First-principles data

With r2SCANh, we obtain for MnAl₂O₄ spinel (Fd3̄m) a calculated band gap of 4.3 eV.
Calculations on orthorhombic YFeO₃ with PBE0 yield a calculated band gap of 4.4 eV. In the lab, it shows a band gap of 2.6 eV.
Calculations on KTaO₃ (Pm3̄m) (at the r²SCAN equilibrium geometry) with CAM-B3LYP yield a calculated band gap of 6.7 eV. When it is measured, the band gap is 3.6 eV (n-type).
With r2SCAN, we obtain for B₂S₃-I a calculated band gap of 2.5 eV. In experiments on B2S3 (phase not stated), the band gap is 3.7 eV.
With DD-r2SCANH with spin-orbit coupling, we obtain for wakefieldite (YVO₄) (at the r²SCAN equilibrium geometry) a calculated band gap of 5.6 eV. Measurements on YVO4 (I41/amd) find a band gap of 3.5 eV (host of activated phosphor).
With r2SCAN, we obtain for NaBaP₃O₉ (P2₁2₁2₁) a calculated band gap of 6.3 eV.
Calculations on zinc-blende BP (F-43m) with r2SCAN0 yield a calculated band gap of 2.7 eV. In experiments on it, the band gap is 2.0 eV (300 K).
Calculations on B20 OsSi with B3LYP yield a calculated band gap of 1.5 eV. Experimentally, OsSi (P213) has a band gap of 0.34 eV (direct).
Calculations on cubic Ag₃PO₄ (at the r²SCAN equilibrium geometry) with DD-r2SCANH with spin-orbit coupling yield a calculated band gap of 2.7 eV.
Calculations on La₁₀OSe₁₄ (I4₁/acd) with HSE06+D3 yield a calculated band gap of 2.2 eV.
With QSGW with the vertex, we obtain for normal spinel MgAl₂O₄ (at the r²SCAN equilibrium geometry) a calculated band gap of 9.5 eV.
With revPBE, we obtain for hexagonal La₂O₂S (P3̄m1) a calculated band gap of 3.1 eV.
With HSEsol, we obtain for α-Ag₃VO₄ a calculated band gap of 2.1 eV.
With r2SCAN with its own U and V, we obtain for 2H-MoSe₂ (geometry optimized at the r²SCAN+rVV10 level) a calculated band gap of 1.2 eV. Measurements on it find a band gap of 1.1 eV (2H, indirect, bulk).
With RPBE, we obtain for inverse spinel NiFe₂O₄ (Imma) a calculated band gap of 0.0 eV.
With r2SCAN0, we obtain for α-K₂Hg₃Sn₂S₈ (geometry optimized at the r²SCAN+rVV10 level) a calculated band gap of 3.0 eV. Experiment gives it a band gap of 2.39 eV (α, orthorhombic).
Calculations on BaZnOS (Cmcm) with r2SCAN0 yield a calculated band gap of 4.3 eV. When it is measured, the band gap is 3.9 eV (powder, diffuse reflectance).
With HSE06, we obtain for MnBr₂ (P3̄m1) a calculated band gap of 4.7 eV. Measurements on MnBr2 (P-3m1) find a band gap of 4.4 eV (film, 1 layer, 1.7 K, scanning tunnelling spectroscopy).
With HSE06, corrected for spin-orbit coupling, we obtain for 1T-PtS₂ (remark: it relaxed far from the starting structure) a calculated band gap of 2.4 eV. Measurements on it find a band gap of 0.7 eV (powder, quoted from Hulliger).
With HSE06, we obtain for Cu₂CdSiS₄ (Pmn2₁) (at the r²SCAN equilibrium geometry) a calculated band gap of 2.3 eV. Experimentally, it has a band gap of 2.45 eV (orthorhombic).
Calculations on perovskite KMgF₃ (Pm3̄m) with BLYP yield a calculated band gap of 7.0 eV.
Calculations on beta-KBH₄ with r2SCAN yield a calculated band gap of 6.5 eV.
Calculations on Sm2Mn3Sb4S12 (C2/m) (on the r2SCAN structure) with r2SCANh (remark: 4f levels left out) yield a calculated band gap of 1.7 eV. Experiment gives it an optical gap of 1.5 eV.
Calculations on orthorhombic LaScO3 (Pnma) (on the r2SCAN structure) with HISS yield a calculated band gap of 6.8 eV. Experimentally, it has a band gap of 6.0 eV (onset of optical conductivity).
With G0W0@r2SCAN, plus r2SCAN's shift by spin-orbit coupling, we obtain for layered Cs₃Sb₂I₉ (geometry optimized at the r²SCAN+rVV10 level) a calculated band gap of 2.2 eV. Experiment gives it a band gap of 2.05 eV (layered perovskite).
With vdW-DF2, we obtain for laurite (RuS₂) a calculated band gap of 0.7 eV. In the lab, it shows a band gap of 1.4 eV (laurite, approximate value).
With mTASK, we obtain for CdSc₂S₄ (Fd3̄m) (at the r²SCAN equilibrium geometry) a calculated band gap of 2.2 eV. Measurements on it find a band gap of 2.3 eV (spinel).
With HSE06, we obtain for Rb2Zn3(SeO3)4 (P21/c) a calculated band gap of 5.7 eV.
With optB88-vdW, we obtain for HgF (I4/mmm) a calculated band gap of 1.6 eV.
Calculations on zinc-blende AlAs (F-43m) (on the r2SCAN structure) with PBEsol with ACBN0's U's yield a calculated band gap of 2.2 eV. In experiments on AlAs (F-43m), the band gap is 2.16 eV (cubic, indirect).
Calculations on rock-salt SnTe (Fm-3m) (on the r2SCAN+rVV10 structure) with HSE06 with spin-orbit coupling yield a calculated band gap of 0.1 eV. Experimentally, it has a band gap of 0.18 eV (NaCl type, 300 K).
Calculations on Zn2MoO4(TeO3) (P21) (on the r2SCAN structure) with LC-ωPBE yield a calculated band gap of 10.1 eV.